Computed values

MACE-MPA-0 (machine-learned potential) run on RhPd3Cu4 (I4/mmm, No. 139) finished: volume = 13.7 Å³/atom
GGA-PBEsol run on α-Bi2O3 (P21/c) finished: volume = 16.2 Å³/atom; vs experiment: volume 16.51 Å³/atom (diffraction)
HISS run on Nb4W2CoCu (R-3m) finished: volume = 16.0 Å³/atom
GGA-PBEsol run on V5Mn4Cu (P4/mmm, No. 123) finished: volume = 11.6 Å³/atom
HSE run on burnt lime (CaO), -1.2% isotropic strain within the (110) plane finished: volume = 13.6 Å³/atom; vs experiment: unstrained CaO (Fm-3m): volume 13.97 Å³/atom (293 K, diffraction)
CHGNet 0.3.0 (machine-learned potential) run on LiNbO3-type TiFeO3 finished: volume = 10.8 Å³/atom; vs experiment: TiFeO3 (R-3): volume 10.53 Å³/atom (diffraction)
HSE06+D3(BJ) run on PoAsBr (P3m1, No. 156) finished: volume = 27.4 Å³/atom
r²SCAN run on Cs2CoSeSF (Cm, No. 8), +1% strain applied along the [11-20] axis finished: volume = 23.4 Å³/atom
MACE-MPA-0 (machine-learned potential) run on PbCd2SeTe2 (I4/mmm, No. 139) finished: volume = 29.3 Å³/atom
rev-vdW-DF2 run on niobium(V) iodide (NbI5) (P-1, No. 2), external pressure of 6 GPa finished: volume = 30.7 Å³/atom
GGA-PBEsol run on nickel(II) niobate (NiNb2O6) (Cmmm, No. 65) (remark: not the ground state) finished: volume = 11.1 Å³/atom; vs experiment: NiNb2O6 (Pbcn): volume 11.09 Å³/atom (diffraction)
MEAM (force field) run on MnFe (C2/m, No. 12) finished: volume = 12.1 Å³/atom